Calculated properties

At the HSE level, Tl8Al6Si6O24ClF (space group P23) (temperature: 300) shows a lattice thermal conductivity in its best direction at 300 K by the Boltzmann equation in HSE06 of 1.18 W/(m K), a mean lattice thermal conductivity with one isotope of each element at 300 K by the Boltzmann equation in HSE06 of 1.18 W/(m K), a share of the heat-carrying phonons' scattering that is by four-phonon collisions at 300 K by the Boltzmann equation in HSE06 of 14.8 %, a free path beyond which half of the heat is carried at 300 K by the Boltzmann equation in HSE06 of 1.8 nm, a lattice thermal conductivity along a at 300 K by the Boltzmann equation in HSE06 of 1.18 W/(m K) and a lattice thermal conductivity along b at 300 K by the Boltzmann equation in HSE06 of 1.18 W/(m K).

At the r2SCAN's bands fitted to HSE06's (with spin-orbit coupling) level, orthorhombic SnS (space group Ama2, No. 40) (temperature: 600, bands: hse06, carriers: holes, doping: 19) shows a band gap of the bands used, in HSE06 with spin-orbit coupling of 0.67 eV.

According to HSE, cubic RuC (space group F-43m, No. 216) has a calculated least direct gap of 1.75 eV.

At the r²SCAN level, monoclinic BaSr2Nb4O8Te (space group P21/m, No. 11) (temperature: 300) shows a lattice thermal conductivity in its best direction at 300 K by the Boltzmann equation in r2SCAN of 12.32 W/(m K), a mean lattice thermal conductivity with one isotope of each element at 300 K by the Boltzmann equation in r2SCAN of 8.61 W/(m K), a share of the heat-carrying phonons' scattering that is by four-phonon collisions at 300 K by the Boltzmann equation in r2SCAN of 4.8 %, a free path beyond which half of the heat is carried at 300 K by the Boltzmann equation in r2SCAN of 19.6 nm, a lattice thermal conductivity along a at 300 K by the Boltzmann equation in r2SCAN of 12.32 W/(m K) and a lattice thermal conductivity along b at 300 K by the Boltzmann equation in r2SCAN of 11.82 W/(m K).

According to r2SCANh, cubic In4GeS4 (space group Pa-3, No. 205) has a net moment of 0.00 μB/atom.

According to r²SCAN, hexagonal MoOsB3 (space group P63mc, No. 186) has a volume of 9.8 Å³/atom.

At the phonons at Γ and the response to a field (r2SCAN) level, trigonal BiCuTe2 (space group P3m1, No. 156) (temperature: 300, bands: hse06, carriers: holes, doping: 19) shows a static permittivity, as AMSET was given it of 112.6 and a polar phonon's effective energy of 13 meV.

At the r2SCAN+rVV10 level, PtSnS4 (space group P2/m) shows a net moment of 0.00 μB/atom.

At the G0W0 with the Bethe-Salpeter equation (from r2SCAN) level, cubic Lu3YO6 (space group Ia-3, No. 206) shows a calculated optical gap by G0W0 and the Bethe-Salpeter equation of 5.68 eV, an energy of the lowest direct exciton by G0W0 and the Bethe-Salpeter equation of 5.69 eV and a calculated binding energy of the exciton that the optical gap counts of 0.37 eV.

At the r2SCAN+rVV10 level, cubic Sr7LaBi6Br2 (space group Fm-3m, No. 225) shows an energy of formation of -1.29 eV/atom.

According to Boltzmann transport at a constant relaxation time (r2SCAN's bands fitted to HSE06's, with spin-orbit coupling), As4S4 (space group C2/c) (temperature: 600, bands: hse06, doping: 21) has a Seebeck coefficient with 10²¹ electrons per cm³ at 600 K from the bands alone of -146 μV/K, a conductivity mass with 10²¹ electrons per cm³ at 600 K of 1.98 mₑ, a complexity factor with 10²¹ electrons per cm³ at 600 K of 1.8, a peak power factor with electrons at 600 K for 10 fs of 32.4 μW/(cm K²), a peak power factor with electrons at 600 K for 10 fs along the best axis of 39.3 μW/(cm K²) and a ratio of the best axis's peak power factor with electrons at 600 K to the worst axis's at that doping of 2.0.

According to r²SCAN, orthorhombic LiAl3GeSb2 (space group Imm2, No. 44) (temperature: 300, carriers: holes, doping: 19) has a mobility of holes at 300 K by AMSET along the second-best axis of 404 cm²/(V s), a share of polar phonons in the pure crystal's scattering of holes at 300 K of 86 %, a rate at which polar phonons scatter holes in the pure crystal at 300 K of 9.5 per ps, a mobility with 10¹⁹ holes per cm³ at 300 K by AMSET of 216 cm²/(V s), a conductivity with 10¹⁹ holes per cm³ at 300 K by AMSET of 346 S/cm and a peak power factor with holes at 300 K by AMSET along the best axis of 24.6 μW/(cm K²).

At the DD-r2SCANH with spin-orbit coupling level, tetragonal Cu2AuNbTe4 (space group P-42m, No. 111) shows a calculated band gap of 1.25 eV.

At the r2SCAN, for the best-conducting or the mean polarisation level, monoclinic BaAg6Mg2Ge4O12 (space group C2/m, No. 12) shows a photon energy at which transitions between bands give an ε2 of 1 for the best-conducting or the mean polarisation of 3.62 eV and an energy of the lowest plasmon for the best-conducting or the mean polarisation of 2.06 eV.

At the r²SCAN level, hexagonal Li2PtIn (space group P63/mmc, No. 194) shows a density of 7.63 g/cm³, an energy above competing phases of 74 meV/atom, a cohesive energy of 3.37 eV/atom and a states at Fermi level of 0.32 per eV per atom.

At the r2SCAN+rVV10 level, Mg2Cd8Sb3As17 (space group C2) shows an energy of formation of -0.17 eV/atom.

At the r2SCAN+U level, triclinic K2BaNi3O6 (space group P-1, No. 2) shows a density of 4.39 g/cm³ and an energy above competing phases of 64 meV/atom.

According to r²SCAN, tetragonal Lu3Sc4MgIr8 (space group P4/mmm, No. 123) has a phonon-limited resistivity at 300 K of 2.8 μΩ cm.

At the HSE level, orthorhombic HgAl2SiAs4 (space group Pmn21, No. 31) shows an energy of formation of -0.33 eV/atom.

According to HSE, orthorhombic ZnGaSnAs3 (space group C2221, No. 20) (temperature: 300) has a lattice thermal conductivity along c at 300 K by the Boltzmann equation in HSE06 of 20.16 W/(m K).

At the GGA-PBEsol level, MgNbB4 (space group P6/mmm) shows a logarithmic mean energy of the phonons that couple of 45.0 meV, a London penetration depth without defects of 44 nm, a coherence length without defects of 161 nm, a spread of the superconducting gap over the Fermi surface of 40 % and a product of λ and the phonons' mean square energy of 1688 meV².

According to r²SCAN, Ti2Be2C3 (space group R-3m) has a calculated band gap of 0.00 eV.

At the r2SCAN, quasi-harmonic to first order level, orthorhombic ZrSn3O8 (space group Pmn21, No. 31) shows a mean linear thermal expansion at 300 K by r2SCAN of 3.4 10⁻⁶/K, a mean linear thermal expansion from 300 to 1000 K by r2SCAN of 4.6 10⁻⁶/K, a mean Grüneisen parameter at 300 K by r2SCAN of 0.80 and a thermal pressure coefficient at 300 K by r2SCAN of 2.01 MPa/K.

At the r2SCAN+rVV10 level, Sr9Y2O12 (space group Cmmm) shows a net moment of 0.00 μB/atom.

At the MPB, on r2SCAN with the gap of HSE06 level, monoclinic GaAl(BO3)2 (space group P2/c, No. 13) shows a shortest wavelength at which a waveguide's dispersion is anomalous of 520 nm.

According to HSE, trigonal Na5Al(PO4)2F2 (space group P-3, No. 147) has a calculated least direct gap of 6.68 eV.

According to r²SCAN, tetragonal In2P3N7 (space group P-421m, No. 113) has a volume of 10.8 Å³/atom.

In the lab, LuVO4 (I41/amd) shows a bulk modulus of 147 GPa (powder, high-pressure X-ray diffraction in methanol-ethanol). According to r2SCAN, Reuss's bound at 300 K, zircon-type LuVO4 has a Reuss bulk modulus at 300 K by r2SCAN of 144.9 GPa.

At the HSE level, hexagonal YAgO2 (space group P63/mmc, No. 194) shows a calculated band gap of 3.85 eV.

According to GGA-PBEsol, the (10-10) facet of hexagonal Li3Pd2Be13 (space group P-6m2, No. 187) has a surface energy of 1.93 J/m2.

According to r2SCAN+rVV10, the (10-2) surface of CsKIn2Sb8 (space group C2) has a surface energy of 0.45 J/m2.

At the r²SCAN level, tetragonal MgSc2ZrN4 (space group P4/mmm, No. 123) shows an energy of formation of -1.83 eV/atom.